First-principles data

Formula & Symmetry & System & Method & Remark & Result & expt. \\
\hline
ReRb$_2$F$_6$ & P-3m1, No. 164 & in the K$_2$ReF$_6$ lattice & OFR2 & - & calculated band gap 1.80 eV & - \\
Sn$_2$TiS$_4$Se$_2$ & Cm, No. 8 & - & CAM-B3LYP & - & calculated smallest direct gap 4.282 eV & - \\
C8H6Se2 & P21/c & at 1.5 GPa & r²SCAN+D3(BJ) & - & calculated smallest direct gap 2.551 eV & - \\
Ga$_2$BaB$_2$O$_7$ & R32, No. 155 & - & TM & - & volume 15.7 Å³/atom & Ga2BaB2O7 (Cmcm): volume 12.36 Å³/atom (diffraction) \\
AlIn$_2$Te$_4$ & I-4, No. 82 & - & PET-MAD-S 1.6 (machine-learned potential) & doubtful: it relaxed to a cell whose proportions differ from the given one's by over 8% & formation energy -0.44 eV/atom & - \\
SnCu$_3$Pt$_4$ & I4/mmm, No. 139 & - & r²SCAN & - & volume 14.4 Å³/atom & - \\
Ti$_{17}$O$_{47}$ & P2/m, No. 10 & - & HSE & - & magnetic moment 0.41 μB/atom & - \\
Ag$_5$Zr & P4/mmm, No. 123 & - & TPSS & - & calculated band gap 0.00 eV & - \\
fct PtCo & - & biaxially strained by -2.25% in the (001) plane & GGA-PBEsol & - & lattice constant a 2.595 Å; lattice constant c 3.750 Å; density 16.70 g/cm³; mean distance to the nearest neighbour 2.595 Å; shortest distance from Pt to its first shell of neighbours 2.595 Å; longest distance from Pt to its first shell of neighbours 2.624 Å & unstrained PtCo (P4/mmm): a = 2.691, c = 3.684 Å (diffraction); unstrained PtCo (phase not stated): density 15.74 g/cm³ (annealed, partially ordered) \\
Ca$_2$Cs$_2$PAs & P4mm, No. 99 & - & HSE & - & lattice constant a 5.143 Å; lattice constant c 8.212 Å; density 3.455 g/cm³; mean distance to the nearest neighbour 3.194 Å & - \\
Al$_2$NiFe & P4/mmm, No. 123 & - & WC & - & density of states within about 0.2 eV of the Fermi level 0.552 states/eV per atom; mean Fermi velocity 3.213 10⁵ m/s & - \\
BaSr2Ca3 & P4/mmm & +2% biaxial strain in the (100) plane, other dimensions held & HSE & - & calculated band gap 0.00 eV & - \\
ScIrFeB2 & I-4m2 & - & r²SCAN+rVV10 & - & density of states within about 0.2 eV of the Fermi level 0.395 states/eV per atom; spin polarisation near the Fermi level -10.45 %; largest spin moment on one atom 2.302 μB & - \\
NiPt$_2$Nb & I4/mmm, No. 139 & in the HfPt$_2$Ni lattice & PET-OMat-S (machine-learned potential) & - & elastic constant C44 102.7 GPa; Poisson's ratio (Hill average) 0.316; longitudinal speed of sound in a polycrystal 4.567 km/s; transverse speed of sound in a polycrystal 2.369 km/s; elastic Debye temperature 317.3 K & - \\
Ru$_5$MoSi$_4$ & P4/mmm, No. 123 & - & SevenNet-0 (machine-learned potential) & without LO-TO splitting & highest zone-center phonon 336 cm-1 & - \\
MgTi3Ru4 & R-3m & - & AM05 & - & calculated band gap 0.00 eV & - \\
Cr3FeCo4 & I4/mmm & - & r²SCAN & doubtful: the cell isn't fully relaxed & volume 11.6 Å³/atom & - \\
Cu$_4$W & R-3m, No. 166 & - & GGA-PBEsol & - & volume 12.5 Å³/atom & - \\
Ni$_6$Ca$_2$SiC & R-3m, No. 166 & - & N12 & doubtful: it includes the strain energy of another functional's geometry & formation energy -0.32 eV/atom & - \\
hcp Hf & P6$_3$/mmc, No. 194 & - & DFT-LDA & - & density of states within about 0.2 eV of the Fermi level 0.842 states/eV per atom; mean Fermi velocity 3.390 10⁵ m/s & - \\
TiMnLaSi$_2$ & I-4m2, No. 119 & - & DFT-LDA & - & density of states within about 0.2 eV of the Fermi level 0.567 states/eV per atom; spin polarisation near the Fermi level -42.26 %; shear modulus (Hill average) 54.20 GPa; Young's modulus (Hill average) 141.0 GPa; elastic constant C11 149.0 GPa; elastic constant C12 108.8 GPa & - \\
AuPdTi & I4mm, No. 107 & -1% [110] uniaxial strain & r²SCAN & - & density of states within about 0.2 eV of the Fermi level 0.454 states/eV per atom; mean Fermi velocity 4.133 10⁵ m/s; energy relative to the unstrained cell 1.363 meV/atom; uniaxial stress, positive in tension -2.485 GPa & - \\
ZnMg$_4$SSe$_4$ & P1, No. 1 & -3% [001] uniaxial strain & GLLB-SC & - & electron effective mass 0.24 m_e & - \\
CsAsF$_4$ & C2, No. 5 & - & PET-MAD-S 1.6 (machine-learned potential) & - & shear modulus (Hill average) 3.56 GPa; Young's modulus (Hill average) 10.01 GPa; Poisson's ratio (Hill average) 0.407; longitudinal speed of sound in a polycrystal 2.473 km/s; transverse speed of sound in a polycrystal 0.981 km/s; elastic Debye temperature 119.5 K & - \\